Simulation summary

In experiments on AlSb (F-43m), the highest zone-centre phonon is 319 cm⁻¹ (infrared reststrahlen reflectivity). At the DFT (PBEsol) level, AlSb [P42/mnm] (remark: without LO-TO splitting) shows a highest phonon wavenumber at q = 0 (without LO–TO splitting) of 328 1/cm.

At the r2SCAN meta-GGA level, monoclinic ordered Lu₂In₀.₅Ga₀.₅N₃ [P2/m] (remark: without LO-TO splitting) shows a highest phonon wavenumber at q = 0 (without LO–TO splitting) of 620 1/cm.

According to DFT (PBEsol), tetragonal TiNbMoZn [P4mm] (remark: without LO-TO splitting) has a highest phonon wavenumber at q = 0 (without LO–TO splitting) of 274 1/cm.

At the DFT (PBEsol) level, rhombohedral Sr₃CuAg₂As₃ [R32] (remark: without LO-TO splitting) shows a highest phonon wavenumber at q = 0 (without LO–TO splitting) of 225 1/cm.

At the DFT (PBEsol) level, tetragonal Co₂NbSi₂ [I4/mmm] (biaxial ε∥ = +1.6%, (100) plane) (remark: without LO-TO splitting) shows a highest phonon wavenumber at q = 0 (without LO–TO splitting) of 537 1/cm.

According to DFT (PBEsol), hexagonal MgCN₂ [P6₃/mmc] (remark: without LO-TO splitting) has a highest phonon wavenumber at q = 0 (without LO–TO splitting) of 2256 1/cm.

According to r2SCAN meta-GGA, tetragonal Rb₂AlH₅ [P4/mmm] (at the lattice parameters of Cs₂AlH₅) (remark: without LO-TO splitting) has a highest phonon wavenumber at q = 0 (without LO–TO splitting) of 1459 1/cm.

At the r2SCAN meta-GGA level, triclinic ordered SrZn₀.₇₅Hg₀.₂₅As [P1] (remark: without LO-TO splitting) shows a highest phonon wavenumber at q = 0 (without LO–TO splitting) of 191 1/cm.